Simulation summary

HSE06 run on TiCrAs in P-62m finished: electronic DOS in a window of about ±0.2 eV centered on the Fermi energy = 0.314 states/eV per atom
HSE06 run on La2YRh4Sb3 in P-4m2, neutral oxygen interstitial, 30-atom cell, from the pure elements (remark: doubtful: it includes the strain energy of another functional's geometry) finished: E_form = -3.68 eV
PET-OMat-S (machine-learned potential) run on Cd6SSe2Te3 in Pmm2, neutral tellurium-on-cadmium antisite (site 1 of 4), 24-atom cell, from the pure elements finished: E_form = 2.35 eV
HSE12s run on Ga2SSe2 (0 1 0) surface in Cm, 11.3 Å film finished: calculated band gap = 2.79 eV
LDA run on CaPb4S5 (0 0 1) surface in Immm, 10.4 Å film finished: calculated band gap = 0.58 eV
optB88-vdW run on Ta2V3Rh in P63/mmc, Hf substituting for Ta, 1 in 12 (remark: doubtful: it includes the strain energy of another functional's geometry) finished: ΔE_sub = -0.21 eV
r2SCAN run on Ti2FeAl3 in P6_3/mmc, neutral titanium vacancy defect, 36-atom cell, from the pure elements (remark: doubtful) finished: E_form = 3.04 eV
r2SCAN run on Rb2CuCl2Br2 in Cmce finished: largest local spin magnetic moment μ_spin = 0.523 μ_B
PBEsol run on Ge6SiC in Cm, (010) surface, 5.6 Å film finished: E_vac − EF = 4.83 eV
HSE06 run on RhPt2Sn4 in R-3m, (10-11) surface, 3.6 Å film (remark: doubtful: the k-mesh, or the interpolation on it, may be too coarse) finished: electronic DOS in a window of about ±0.2 eV centered on the Fermi energy = 0.354 states/eV per atom
HSE06 run on Ni2In3 in P-3m1, Pt substituting for Ni, 1 in 12 (remark: doubtful: it includes the strain energy of another functional's geometry) finished: ΔE_sub = -0.92 eV
optB88-vdW run on Cu3Ag3Sn2Sb2 in Pm (remark: doubtful: it includes the strain energy of another functional's geometry) finished: enthalpy of formation = 0.20 eV atom⁻¹
rev-vdW-DF2 run on Ru2Ni6InSi15 in Cm finished: electronic DOS in a window of about ±0.4 eV centered on the Fermi energy = 0.268 states/eV per atom
LDA run on PbPdF4 in I4/mcm, neutral palladium vacancy defect, 24-atom cell, from the pure elements finished: E_form = 1.37 eV
PBEsol run on Sr3Gd4O9 in R3, neutral Sr interstitial, 32-atom cell (remark: doubtful) finished: net spin magnetic moment per cell = 54.12 μ_B, largest local spin magnetic moment μ_spin = 6.791 μ_B
r2SCAN run on Fe10Si in C2/m finished: smallest interatomic separation = 2.444 Å
HSE12s run on W2NCl8 in P-1 finished: electronic DOS in a window of about ±0.4 eV centered on the Fermi energy = 0.255 states/eV per atom
r2SCAN run on Pd3Au4AgSn8 in P-3m1, neutral silver-on-gold antisite (next to 1 Ag, 1 Pd and 6 Sn), 48-atom cell, from the pure elements finished: E_form = 0.56 eV
HSE06 run on Ca2NiWO6 in P2_1/c finished: cell length a = 5.387 Å, b-axis length = 5.546 Å, unit-cell parameter c = 9.354 Å, crystallographic density Dx = 6.063 g/cm3, mean distance to the closest neighbouring atom = 2.008 Å, lattice angle β of the conventional cell = 124.8 ° [experimental value: a = 5.403 Å (295 K, neutron powder diffraction, on the paper's own axes)]
PBEsol run on TaNb8 in Immm finished: electronic DOS in a window of about ±0.4 eV centered on the Fermi energy = 1.398 states/eV per atom
optPBE-vdW run on NpIrSn (10-10) surface in P-62m, 12.6 Å film finished: E_vac − EF = 3.53 eV
r2SCAN run on MgZrRhZn in F-43m, (110) surface, 6.8 Å film finished: E_vac − EF = 3.93 eV
r2SCAN+SOC run on K2Pd3Te4 (0 0 1) surface in Fmmm, 6.7 Å film finished: electron affinity = 2.76 eV
LDA run on LaNbSi3 in P63/mmc, neutral Nb interstitial, 30-atom cell, from the pure elements (remark: doubtful: it includes the strain energy of another functional's geometry) finished: E_form = 3.29 eV